* Cd2GeSiAs4 (No. 1): r2SCAN (remark: doubtful: two programs disagree under PBEsol) volume per atom 25.1 Å3/atom
* Mn5Fe2Pt3 (No. 123): PBEsol volume per atom 12.8 Å3/atom
* C28H16N2 (C2/c): HSE06+D3(BJ) (remark: doubtful: the cell isn't fully relaxed) volume per atom 10.1 Å3/atom [experiment: volume 10.38 Å³/atom (190 K, diffraction)]
* LaY2Co4Ga2 (No. 12), [001] axis strained uniaxially by +1.5%: r2SCAN volume per atom 18.8 Å3/atom
* Hf6Co4Cu5Au (No. 38): r²SCAN+rVV10 volume per atom 15.3 Å3/atom
* EuHg (Pm-3m): HSE12s volume per atom 31.6 Å3/atom [experiment: volume 29.21 Å³/atom (diffraction)]
* CoSi2 (No. 58): MACE-MPA-0 (machine-learned potential) volume per atom 13.1 Å3/atom [experiment: CoSi2 (Fm-3m): volume 12.87 Å³/atom (diffraction)]
* InGaAlSb3 (Cm), -3% uniaxial strain along [001]: r2SCAN volume per atom 30.7 Å3/atom
* HfZrSn2As2 (No. 99): PET-OMAD-S (machine-learned potential) volume per atom 21.1 Å3/atom
* COTe (No. 160): rVV10 volume per atom 26.2 Å3/atom
* CuCdF5 (No. 12): PBEsol volume per atom 13.2 Å3/atom
* BaZn2As2 (No. 164), +2% (0001) biaxial strain: revTPSS volume per atom 24.3 Å3/atom [experiment: unstrained BaZn2As2 (Pnma): volume 23.19 Å³/atom (diffraction)]
* InGa3Al4N8 (No. 156), at p = 12 GPa: PBEsol volume per atom 10.8 Å3/atom
* Ge5Si5C2 (Cm), +2.4% uniaxial strain along [010]: r2SCAN volume per atom 17.8 Å3/atom
* Mg3Ni2PdGa3 (No. 174), [11-20] axis strained uniaxially by +2%: PBEsol volume per atom 15.0 Å3/atom
* TiWAl10 (No. 149), +0.5% (0001) biaxial strain: PBEsol volume per atom 15.6 Å3/atom
* In5PSb4 (R3m): LDA volume per atom 32.1 Å3/atom
* Ca3Sc3Sn2TaO14 (No. 150): MACE-MPA-0 (machine-learned potential) volume per atom 14.4 Å3/atom
* Au2SiSe3 (No. 36): HSE06 (remark: doubtful: it relaxed to a cell whose proportions differ from the given one's by over 8%) volume per atom 30.3 Å3/atom
* ZnGeP2 (Aem2): PBEsol volume per atom 19.8 Å3/atom [experiment: ZnGeP2 (I-42d): volume 20.05 Å³/atom (diffraction)]
* C7H5Br2NO2 (P-1), at 4.5 GPa: rVV10 (remark: doubtful: it relaxed to a cell whose proportions differ from the given one's by over 8%) volume per atom 10.1 Å3/atom [experiment: C7H5Br2NO2 (P-1) at ambient pressure: volume 12.35 Å³/atom (293 K, diffraction)]
* TiNb4 (C2/m), -1.6% uniaxial strain along [100]: HSE06 volume per atom 17.6 Å3/atom
* Hf5ZrZn2O2 (No. 38), at p = 16 GPa: PET-OMAD-S (machine-learned potential) volume per atom 14.5 Å3/atom
* Fe3CoPdIr (P3m1): PET-OMat-S (machine-learned potential) volume per atom 13.1 Å3/atom
* Hf3S5Te (P3m1): rev-vdW-DF2 volume per atom 23.2 Å3/atom
* UIr2 (No. 227): PBEsol+D3(BJ) volume per atom 16.6 Å3/atom [experiment: volume 17.64 Å³/atom (diffraction)]
* FePSe (No. 14), [001] axis strained uniaxially by -1.5%: SevenNet-0 (machine-learned potential) volume per atom 14.4 Å3/atom
* Cd3GeS3Te (No. 38), -3% (001) biaxial strain: PET-OMAD-S (machine-learned potential) volume per atom 24.9 Å3/atom
* Ta2Re4Mo (No. 12): MACE-MPA-0 (machine-learned potential) volume per atom 15.9 Å3/atom
* In3GaNAs3 (No. 160), at p = 2 GPa: PBEsol volume per atom 23.2 Å3/atom
* BaCu2TiS4 (No. 23), at p = 1.5 GPa: HSE06 volume per atom 22.1 Å3/atom
* Cr7Sn (No. 200): LDA volume per atom 12.1 Å3/atom